Simulation summary

* GaIn4As5 (Imm2), [100] axis strained uniaxially by -1%: DFT (r2SCAN) (remark: without LO-TO splitting) highest-frequency Γ mode without LO–TO splitting 246 1/cm [experiment: unstrained In0.8Ga0.2As (alloy, F-43m): highest zone-centre phonon 250 cm⁻¹ (far-infrared reflectivity)]
* tin disulfide (SnS2) (Fd-3m), [001]–[110] shear strain: +5.4%: DFT-PBEsol (remark: without LO-TO splitting) highest-frequency Γ mode without LO–TO splitting 324 1/cm [experiment: unstrained SnS2 (P-3m1): highest zone-centre phonon 339 cm⁻¹ (single crystal, room-temperature far-infrared reflectivity)]
* Al3SbS4Se2 (Cm): DFT-PBEsol (remark: without LO-TO splitting) highest-frequency Γ mode without LO–TO splitting 502 1/cm
* cubic indium nitride, (110) in-plane biaxial strain of -4.5%: DFT (r2SCAN) (remark: without LO-TO splitting) highest-frequency Γ mode without LO–TO splitting 501 1/cm [experiment: InN (F-43m): highest zone-centre phonon 457 cm⁻¹ (film, Raman scattering)]
* Ga3AlP2Sb2 (Cmm2): SevenNet-0 (machine-learned potential) (remark: without LO-TO splitting) highest-frequency Γ mode without LO–TO splitting 367 1/cm
* InCuPd2 (P4/mmm): PET-OMat-S (machine-learned potential) (remark: without LO-TO splitting) highest-frequency Γ mode without LO–TO splitting 196 1/cm
* NiV5 (P2/m), (001) in-plane biaxial strain of +1.5%: DFT (r2SCAN) (remark: without LO-TO splitting) highest-frequency Γ mode without LO–TO splitting 300 1/cm
* SnPd5 (C2/m), (010) in-plane biaxial strain of +1.5%: DFT-PBEsol (remark: without LO-TO splitting) highest-frequency Γ mode without LO–TO splitting 210 1/cm
* Ba2STe (R3m): DFT-PBEsol (remark: without LO-TO splitting) highest-frequency Γ mode without LO–TO splitting 182 1/cm
* CrTiNa2S4 (P2/m): DFT-PBEsol (remark: doubtful; without LO-TO splitting) highest-frequency Γ mode without LO–TO splitting 368 1/cm
* WY6O12 (R-3), [0001] axis strained uniaxially by +1.2%: DFT (r2SCAN) (remark: without LO-TO splitting) highest-frequency Γ mode without LO–TO splitting 788 1/cm
* YKTe2 (P-3m1): DFT-PBEsol (remark: without LO-TO splitting) highest-frequency Γ mode without LO–TO splitting 189 1/cm
* Mg2CaPAs (P3m1): PET-OMAD-S (machine-learned potential) (remark: without LO-TO splitting) highest-frequency Γ mode without LO–TO splitting 306 1/cm
* CaIn2PbCl6 (R3): DFT (r2SCAN) (remark: without LO-TO splitting) highest-frequency Γ mode without LO–TO splitting 248 1/cm
* In3Ga5Se5S3 (P3m1), at 2 GPa: rVV10 (remark: without LO-TO splitting) highest-frequency Γ mode without LO–TO splitting 307 1/cm
* AuCo2MnN (P4/mmm): hybrid DFT (HSE06) (remark: without LO-TO splitting) highest-frequency Γ mode without LO–TO splitting 659 1/cm